DFT results

compound & symmetry & system & theory & remark & result & measured \\
\hline
Ti3Se2S4 & P3m1 & - & r2SCAN+rVV10 & - & mass per unit volume 3.92 g/cc; energy relative to competing phases 2 meV per atom; cohesive energy of the solid 5.05 eV atom⁻¹; density of states at the Fermi energy 0.12 per eV per atom & - \\
Sr2LaCu4O8 & Cmmm & - & r2SCAN & - & maximum local magnetic moment 0.48 μB; saturation magnetization 0.00 T; absolute spin polarisation at the Fermi level 0.00 %; energy of the lowest non-ferromagnetic order relative to the ferromagnetic state -38 meV per magnetic atom & - \\
MgBeTe2 & I-42d & - & r2SCAN & - & modulus of rigidity 23 GPa; elastic modulus (E) 60 GPa & - \\
Heusler Co2NbGa & - & - & r2SCAN & - & maximum local magnetic moment 1.18 μB; saturation magnetization 0.45 T; absolute spin polarisation at the Fermi level 100 %; energy of the lowest non-ferromagnetic order relative to the ferromagnetic state 121 meV per magnetic atom & saturation moment per atom = 0.4475 μB (10 K, magnetization) \\
CaGeO3 & I41/a & (001) surface & r2SCAN & may be polar & specific surface energy 1.37 J m⁻² & - \\
Y3Rh4Hg(11-20) & R-3m & - & PBEsol & - & specific surface energy 1.42 J m⁻² & - \\
Sc2MgO & P6_3/mmc & - & r2SCAN+rVV10 & - & average volume per atom 17.3 A^3/atom & - \\
Zn5Te4S & I-4 & temperature: 600, bands: hse06, carriers: electrons, doping: 19 & AMSET without the carriers' screening of phonons (r2SCAN's bands fitted to HSE06's, with spin-orbit coupling) & - & AMSET-calculated electron mobility μ_e at 600 K 208 cm²/(V s); electron drift mobility along the second-best axis at T = 600 K from AMSET 209 cm²/(V s); fraction of electron scattering due to polar phonons in the pure crystal at 600 K 94 %; electron POP scattering rate at 600 K (undoped crystal) 53.0 per ps; electron mobility at n = 10¹⁹ cm⁻³ and 600 K (AMSET) 142 cm²/(V s); σ (AMSET, n_e = 10¹⁹ cm⁻³, T = 600 K) 228 S/cm & - \\
Ho3O2Se & P-3m1 & spin-orbit: if heavy & isotropic Eliashberg theory in r2SCAN & - & superconducting critical temperature T_c from the isotropic Eliashberg equations 6.6 K & - \\
FeB2 & Pnma & - & PBEsol & - & mass per unit volume 6.10 g/cc; energy relative to competing phases -68 meV per atom & - \\
Pr5Si4 & P4_12_12 & - & PBEsol & - & bulk modulus 67 GPa & - \\
Ca2MgAl2Si3O12 & P-1 & - & HSE06 & - & theoretical energy band gap 6.91 eV & - \\
SmAl3(BO3)4 & R32 & - & DD-RSH-CAM & 4f levels left out & theoretical energy band gap 9.41 eV & - \\
Li2MnSiS4 & I-4 & - & r2SCAN & - & enthalpy of formation -1.20 eV atom⁻¹ & - \\
Mg2Ti3O8 & P63mc & - & r2SCAN+U & - & r2SCAN+U BTE phonon MFP at 50% thermal conductivity accumulation at 300 K 14.5 nm; r2SCAN+U BTE mean phonon thermal conductivity at 300 K neglecting phonon-isotope scattering 5.04 W m⁻¹ K⁻¹; r2SCAN+U BTE 4ph share of heat-carrying phonon scattering at T = 300 K 10.2 % & - \\
Ge3Te4 & R-3m & - & Eliashberg theory (on r2SCAN's linear response, with PBEsol's spin-orbit correction) & - & γ (r2SCAN, with SOC correction if any) 21.71 mJ/(mol K²); superconducting transition temperature from anisotropic Eliashberg theory in r2SCAN, including any correction for spin-orbit coupling 5.6 K; electron-phonon coupling constant λ 1.01; isotropic Eliashberg T_c (r2SCAN, SOC-corrected where applicable) 5.2 K; relative width of the superconducting gap distribution on the Fermi surface in r2SCAN, with any spin-orbit coupling correction 23 %; clean-limit London penetration depth (r2SCAN, with any spin-orbit correction) 73 nm & - \\
mercury(II) telluride(100) & F-43m & - & r2SCAN+rVV10 & - & IP 5.11 eV & HgTe (F-43m): ionisation energy = 5.5 eV (photoelectric threshold) \\
Bi3Cu2Sb3O14 & R-3m & - & r2SCAN+rVV10 & - & mass per unit volume 8.06 g/cc; energy relative to competing phases 56 meV per atom; cohesive energy of the solid 4.31 eV atom⁻¹; density of states at the Fermi energy 0.10 per eV per atom & - \\
Tb3Pt4Ga7 & C2/m & - & r2SCAN, for the best-conducting or the mean polarisation & above a zero of ε1 at 3.72 eV that is too damped to count & lowest plasmon resonance energy (max-conductivity or avg. polarization) 14.68 eV & - \\
MgCr2O4 & Fd-3m & temperature: 300 & Boltzmann equation in PBEsol & - & average phonon linewidth-to-frequency ratio at 300 K from the Boltzmann transport equation with PBEsol 0.63 %; fraction of lattice thermal conductivity due to wave-like tunneling at 300 K from the Boltzmann transport equation with PBEsol 1.50 % & - \\
LiPtGe & Pnma & - & r2SCAN+rVV10 & - & mass per unit volume 9.50 g/cc; energy relative to competing phases 1 meV per atom; cohesive energy of the solid 4.55 eV atom⁻¹; density of states at the Fermi energy 0.31 per eV per atom & - \\
Mg3SeS2(13-3) & Cc & - & r2SCAN+rVV10 & - & specific surface energy 0.72 J m⁻² & - \\
Dy2Hg3 & P2_1/m & - & isotropic Eliashberg theory in r2SCAN & - & superconducting critical temperature T_c from the isotropic Eliashberg equations 0.3 K & - \\
Al5Sb3Te3 & Pmm2 & - & HSE06 & - & theoretical energy band gap 1.48 eV & - \\